Simulation summary

* cubic Y₃NpH₈ (space group Pm3̄m): PBEsol (remark: not the ground state) net spin moment 0.3 Bohr magnetons per atom
* D022 VPt3 (space group I4/mmm): PBEsol net spin moment 0.1 Bohr magnetons per atom [experimental value: saturation moment per atom 0.025 μB (4.2 K, high-field magnetization to 150 kOe)]
* MnFe₂Co, (11-20) film, around 7 angstroms thick, outermost manganese swapped out for rhenium: PBEsol (remark: doubtful) net spin moment 0.9 Bohr magnetons per atom
* monoclinic Ca₅MnP₄ (space group Cm), (010) face, 8.1 Å thick layer: r2SCAN+rVV10 (remark: not the ground state) net spin moment 0.4 Bohr magnetons per atom
* hexagonal RuCo₃ (space group P6̄m2), (112̄0) face, 3.8 Å thick layer: PBEsol+SOC net spin moment 1.3 Bohr magnetons per atom
* GdCd3 (space group P63/mmc): r2SCAN net spin moment 1.9 Bohr magnetons per atom
* GdYNb2O8 (space group I-4m2): r2SCAN net spin moment 0.6 Bohr magnetons per atom
* trigonal Mn₂ZnO₆ (space group P3̄1m), (112̄0) face, 9.6 Å thick layer: HSE06 net spin moment 0.4 Bohr magnetons per atom